Calculated properties

Q: What does HSE06 give for BaCaAlF7 in P2/c?
A: The calculated band gap is 9.5 eV.

Q: What does r2SCANh give for monoclinic Y7ScNb8O32 (yttrium scandium niobium oxide) in #5?
A: The calculated band gap is 5.0 eV.

Q: What does HSE06 give for MgIn2O4 in Imma?
A: The calculated band gap is 3.0 eV.

Task: estimate the G0W0 with spin-orbit coupling result for Sb4Se3S3 in P21/m.
Answer: calculated band gap 1.5 eV
In the lab, Sb4Se3S3 (alloy, Pnma) shows a band gap of 1.33 eV (nanostructure, optical absorption).

Q: What does HSE06 give for wurtzite AlN?
A: The calculated band gap is 5.6 eV.
In experiments on it, the band gap is 6.2 eV (2H, direct).

Q: What does HSE06 give for monoclinic Cu2GaS3 (copper gallium sulfide) in #9?
A: The calculated band gap is 0.0 eV.

Task: estimate the HSE06 result for Sr3CaCl4F4 in P4mm.
Answer: calculated band gap 7.2 eV

Task: estimate the r2SCAN+rVV10 result for orthorhombic Sc6GaS4 (scandium gallium sulfide) in #63.
Answer: calculated band gap 0.0 eV